First-principles data

PET-MAD-S 1.6 (machine-learned potential) gives AgIn5S8 (P-42m) a lowest optical phonon at the zone centre (negative if imaginary) of 35.45 cm⁻¹, a mean lattice thermal conductivity at 300 K of 1.468 W/(m K), a lattice thermal conductivity across the c axis at 300 K of 1.947 W/(m K), a lattice thermal conductivity along the c axis at 300 K of 0.509 W/(m K) and a mean lattice thermal conductivity at 300 K with a single isotope of each element of 1.473 W/(m K). Experimentally, AgIn5S8 (alloy, Fd-3m) has a thermal conductivity of 2.6 W/(m K) (300 K, absolute steady-state method). DFT-PBEsol gives YTi2InC (P4/mmm) a formation energy of -0.49 eV per atom. PET-OMat-S (machine-learned potential) predicts that TaRhRu (P63/mmc) has a shear modulus (Hill average) of 76.74 GPa, a Young's modulus (Hill average) of 208.5 GPa, an elastic constant C11 of 396.4 GPa, an elastic constant C12 of 232.8 GPa, an elastic constant C13 of 114.8 GPa and an elastic constant C33 of 493.2 GPa. DFT-PBEsol predicts that Hf4Ni4AlGaSb2 (I-4) has a hole mass (harmonic mean over directions) of 0.840 m_e, a shear modulus (Hill average) of 84.20 GPa, a Young's modulus (Hill average) of 211.0 GPa, a highest zone-centre vibration of the computed cell of 324.1 cm⁻¹, an energy of mixing from Hf2Ni2AlSb and Hf2Ni2GaSb in the I-42d structure of 0.263 meV/atom and a Poisson's ratio (Hill average) of 0.253. WC gives AgGa3 (P4/mmm) a density of states within about 0.2 eV of the Fermi level of 0.334 states/eV per atom. DFT (r2SCAN) gives K3NaH2O2Cl2 (Pm) a mean electron effective mass of 0.47 electron masses. vdW-DF3-opt1 predicts that Sc4Ir (P-1) has a volume of 20.7 Å³ per atom. PET-OMat-S (machine-learned potential) gives Sr3Al2As3P (C2) ([100] axis strained uniaxially by +2.4%) (remark: without LO-TO splitting) a highest zone-center phonon frequency of 377 cm⁻¹. DSH gives Ag3As11 (Cm) (+2% biaxial strain in the (001) plane, other dimensions held) a theoretical smallest direct gap of 1.330 eV. HISS predicts that Ba2Ag3Ga (Pmm2) has a volume of 30.2 Å³ per atom. GW (G0W0@HSE06) predicts that InAlN2 (R3m) (+1.6% biaxial strain in the (10-10) plane, other dimensions held) has a theoretical smallest direct gap of 2.048 eV. Measurements on Al0.5In0.5N (alloy, wurtzite, P63mc) find an optical gap of 2.56 eV (film, sputtered on sapphire, degenerate n-type 10^20-10^21 cm-3, Burstein-Moss shifted). DFT-PBEsol gives CaPbF6 (R-3) (remark: doubtful: it relaxed to a cell whose proportions differ from the given one's by over 8%) a static dielectric constant of 5.7.